DFT results

Compound  Symmetry  Case  measured  Functional  Remark  Result
MgZnO2  P3m1, trigonal  -  -  DFT (PBEsol)  -  formation energy -2.10 eV/atom
Ga3AlSb4  Amm2  -1% uniaxial strain along [010]  -  DFT-LDA  -  lattice constant a 4.304 Å; lattice constant b 8.511 Å; lattice constant c 12.19 Å; density 5.380 g/cm³; mean distance to the nearest neighbour 2.620 Å; shortest distance from Ga to its first shell of neighbours 2.614 Å
YInN2  C2/m  -  -  DFT (PBEsol)  -  shortest distance from Y to its first shell of neighbours 2.336 Å; longest distance from Y to its first shell of neighbours 2.461 Å
8H-SiC  P63mc, hexagonal  (0001)-plane biaxial strain: +0.8%  unstrained SiC (cubic, F-43m): smallest direct gap = 6.0 eV (300 K)  HSE06@PBE  -  calculated smallest direct gap 3.885 eV
NbMoAl10  R-3, rhombohedral  -3% uniaxial deformation along [0001]  -  DFT (PBEsol)  -  lattice constant a 5.003 Å; lattice constant c 25.53 Å; density 4.128 g/cm³; mean distance to the nearest neighbour 2.671 Å; shortest distance from Al to its first shell of neighbours 2.662 Å; longest distance from Al to its first shell of neighbours 3.002 Å
cubic CsCdCl3  Pm-3m, cubic  (001)-plane biaxial strain: -1.5%  -  DFT (PBE)  -  energy relative to the unstrained cell 2.546 meV/atom; mean in-plane stress, positive in tension -0.932 GPa
CaF2-type CoSi2  -  -  Debye temperature = 510 K  MACE-MPA-0 (machine-learned potential)  -  longitudinal speed of sound in a polycrystal 7.693 km/s; transverse speed of sound in a polycrystal 3.852 km/s; elastic Debye temperature 547.6 K
NaF2  -  freestanding sheet  -  r2SCAN meta-GGA  -  work function 6.53 eV
NbMoGe2Si2  F222  -0.75% uniaxial strain along [100]  -  r2SCAN meta-GGA  -  volume 14.9 Å³/atom
SnGe6Pb  P3m1, trigonal  -  -  vdW-DF-cx  -  density of states within about 0.2 eV of the Fermi level 0.098 states/eV per atom
LaYO3  P3m1, trigonal  (0001)-plane biaxial strain: -1.2%  -  HSE06@PBE  -  calculated band gap 5.94 eV
hexagonal close-packed Mg  -  (0001)-plane biaxial strain: -1%  -  DFT (PBEsol)  -  strain normal to the (0001) plane 0.531 %
cubic BP  -  -0.5% uniaxial deformation along [111]  unstrained BP (zincblende, F-43m): band gap = 2.1 eV (300 K)  GLLB-SC  -  calculated band gap 1.76 eV
h-BN  P63/mmc, hexagonal  (0001)-plane biaxial strain: -1.5%  unstrained BN (P63/mmc): volume = 9.04 Å³/atom (diffraction)  PBE+rVV10L  -  volume 9.1 Å³/atom
Ti4IrNi3Si4  Pm, monoclinic  -  -  DFT (PBEsol)  -  calculated band gap 0.00 eV
WV3C4  P-3m1, trigonal  -  -  GFN1-xTB (tight binding)  without LO-TO splitting  highest zone-center phonon 582 cm-1
B1 LiBr  -  -  -  GLLB-SC  -  hole mass (harmonic mean over directions) 0.965 m_e
CsRbSr2I6  P4/mmm, tetragonal  -  -  DFT (PBE)  doubtful: it includes the strain energy of another functional's geometry  formation energy -1.72 eV/atom
Hf3S4Se2  P-3m1, trigonal  -  -  optB88-vdW  doubtful: the gap is so narrow that the bands may be inverted  electron effective mass 0.59 m_e
Zn4Te3S  Cm, monoclinic  -  -  Stillinger-Weber (force field)  -  volume 26.1 Å³/atom
tetragonal HfO2  -  (110)-plane biaxial strain: -3%  unstrained HfO2 (phase not stated): band gap = 5.8 eV (approximate value)  GLLB-SC  -  calculated band gap 7.53 eV
NaLaSn2O6  Fm-3m, cubic  pressure: 12 GPa  -  r2SCAN meta-GGA  -  volume 12.3 Å³/atom
Ga2AlSb3  I-4m2  -  -  DFT-LDA  -  calculated band gap 0.48 eV
Ge  -  -  volume = 22.64 Å³/atom (298 K, diffraction)  DFT (PBE)  -  volume 24.0 Å³/atom